Calculated properties

Task: estimate the HSE result for Os2Si3 [P-4c2].
Answer: theoretical smallest direct gap 1.423 eV
In experiments on Os2Si3 (Pbcn), the band gap is 2.3 eV (direct, approximate).

Task: estimate the r²SCAN result for Na3CuI4 [P-43m].
Answer: theoretical smallest direct gap 2.601 eV

Q: What does r²SCAN give for Al₃As₂Sb [I-4m2, tetragonal]?
A: The theoretical smallest direct gap is 1.596 eV.

Q: What does HSE06@PBE give for Zn₂SeTe [R3m, rhombohedral]?
A: The theoretical smallest direct gap is 1.361 eV.
In experiments on ZnSe0.5Te0.5 (alloy, F-43m), the band gap is 2.3 eV.

Q: What does GGA-PBEsol give for MgCdAl4O8 [F-43m] (+3% biaxial strain in the (001) plane)?
A: The theoretical smallest direct gap is 3.134 eV.

Q: What does GLLB-SC give for alpha-quartz SiO₂?
A: The theoretical smallest direct gap is 10.03 eV.
As measured, SiO2 (P42/mnm) has an optical gap of 8.75 eV (single crystal, 290 K, optical absorption threshold).

Q: What does GGA-PBEsol give for Li₂TaNbO₆ [R-3, rhombohedral] (+1.5% biaxial strain in the (0001) plane)?
A: The theoretical smallest direct gap is 2.902 eV.

Task: estimate the PBE0@PBE result for InGa₃Al₂N₆ [Cm, monoclinic].
Answer: theoretical smallest direct gap 3.676 eV

Task: estimate the DFT-LDA result for Li₆O₂ClBr [P4/mmm, tetragonal] (-2% biaxial strain in the (001) plane).
Answer: theoretical smallest direct gap 4.378 eV

Q: What does HSE06@PBE give for Ba₂OTe [R-3m, rhombohedral] (+0.75% biaxial strain in the (11-20) plane)?
A: The theoretical smallest direct gap is 2.273 eV.
In experiments on Ba2OTe (P4/nmm), the optical gap is 2.93 eV (for light polarised perpendicular to c, at an unstated temperature, by optical absorption, on a thin flake of a single crystal).

Q: What does PBE0@PBE give for an atomically thin sheet of InGaS₂?
A: The theoretical smallest direct gap is 3.495 eV.

Q: What does PBE0@PBE give for WMo3S6Se2 [Pm] (+1% uniaxial strain along [010], other dimensions held)?
A: The theoretical smallest direct gap is 2.579 eV.